First-principles data

Q: What does HSE06@PBE give for the (100) surface plane of β-gallia (space group C2/m, monoclinic) (6.0 Å thick film)?
A: The calculated bandgap energy is 3.97 eV.
In the lab, bulk Ga2O3 (β, C2/m) shows an optical gap of 4.7 eV (single crystal, (100) face, UV transmission).

Q: What does HSE06@PBE give for the (0001) surface plane of stannic oxide (SnO2) (space group P3121, trigonal) (10.4 Å thick film)?
A: The calculated bandgap energy is 3.38 eV.
Experimentally, bulk SnO2 (P42/mnm) has a band gap of 3.5 eV (approximate).

Q: What does LDA give for the (11-20) surface of Mo3CrN4 (space group P-6m2) (5.6 Å film) (remark: doubtful)?
A: The calculated bandgap energy is 0.00 eV.

Task: estimate the PBE+D4 result for AuGa (space group Pnma, orthorhombic).
Answer: calculated bandgap energy 0.00 eV
As measured, it has a band gap of 0 eV (B31, a metal, no gap).

Task: estimate the HSE06@PBE result for Na2Cd3Se3S (space group R3m).
Answer: calculated bandgap energy 1.83 eV

Q: What does HSE06@PBE give for GaLuO3 (space group R3c, rhombohedral)?
A: The calculated bandgap energy is 5.36 eV.

Q: What does HSE06@PBE give for ordered In0.5Ga0.5P0.5As0.5 (space group Cm, monoclinic)?
A: The calculated bandgap energy is 1.19 eV.

Q: What does WC give for corundum-type indium sesquioxide (space group R-3c, rhombohedral)?
A: The calculated bandgap energy is 1.09 eV.
Experiment gives it an optical gap of 3.08 eV (rhombohedral (corundum-type), from the matched diffraction card and hexagonal indexing, powder, UV-visible absorption).

Task: estimate the HSE03 result for the (10-10) surface of Zr3Te2S (space group R32) (5.5 Å film).
Answer: calculated bandgap energy 0.00 eV

Q: What does PBEsol0 give for CuZn2InSe4 (space group Fmm2, orthorhombic)?
A: The calculated bandgap energy is 2.10 eV.

Q: What does GGA-PBEsol give for the (110) surface plane of stishovite (silicon dioxide) (space group P42/mnm, tetragonal) (8.9 Å thick film)?
A: The calculated bandgap energy is 3.58 eV.
Experiment gives bulk SiO2 (P42/mnm) an optical gap of 8.75 eV (single crystal, 290 K, optical absorption threshold).

Task: estimate the PBE0 result for the (110) surface of rutile MgF2 (space group P42/mnm) (13.1 Å film).
Answer: calculated bandgap energy 8.95 eV
Experiment gives bulk MgF2 (P42/mnm) an optical gap of 11.8 eV (single crystal).

Task: estimate the PW91 result for the (111) surface plane of L12 Au3Li (9.2 Å thick film).
Answer: calculated bandgap energy 0.00 eV

Task: estimate the GGA-PBEsol result for the (11-20) surface plane of MgInAlO4 (space group R3m, rhombohedral) (4.9 Å thick film).
Answer: calculated bandgap energy 1.73 eV

Q: What does HSE06@PBE give for a (100) film of ZrO2 (about 10 Å thick, with S for the outermost O)?
A: The calculated bandgap energy is 2.54 eV.

Q: What does HSE06@PBE give for the (11-20) surface of α-LiGaO2 (space group R-3m) (7.3 Å film)?
A: The calculated bandgap energy is 4.12 eV.
When bulk LiGaO2 (Pna21) is measured, the band gap is 5.6 eV (powder, optical band gap).

Task: estimate the HSE06@PBE result for the (010) surface plane of In3AlGa2P3As3 (space group Cm, monoclinic) (6.1 Å thick film).
Answer: calculated bandgap energy 1.00 eV

Task: estimate the rev-vdW-DF2 result for a sheet of H4SnN2F2 (space group C2/m) (2 layers).
Answer: calculated bandgap energy 3.26 eV

Q: What does LDA give for Ba3SrNb2O9 (space group P-3m1)?
A: The calculated bandgap energy is 2.98 eV.

Q: What does HSE give for a sheet of Sb2Te3 (space group R-3m) (1 layer)?
A: The calculated bandgap energy is 1.02 eV.
Experimentally, bulk Sb2Te3 (rhombohedral, R-3m) has a band gap of 0.3 eV.

Q: What does GGA-PBE give for Nb3W (space group Fm-3m, cubic)?
A: The calculated bandgap energy is 0.00 eV.

Q: What does GLLB-SC give for a 2D sheet of tungsten telluride (WTe2) (space group R3m, rhombohedral) (2-layer-thick film)?
A: The calculated bandgap energy is 1.31 eV.
Measurements on WTe2 (Pmn21) find a band gap of 0.07 eV (nanostructure, 1 layer, micro-focus laser ARPES at 30-40 K).

Task: estimate the HSE06@PBE result for the (100) surface of Cd3SSe2 (space group I-4m2) (8.6 Å film).
Answer: calculated bandgap energy 2.21 eV

Q: What does WC give for Li3Cl2I (space group I4/mmm, tetragonal)?
A: The calculated bandgap energy is 4.43 eV.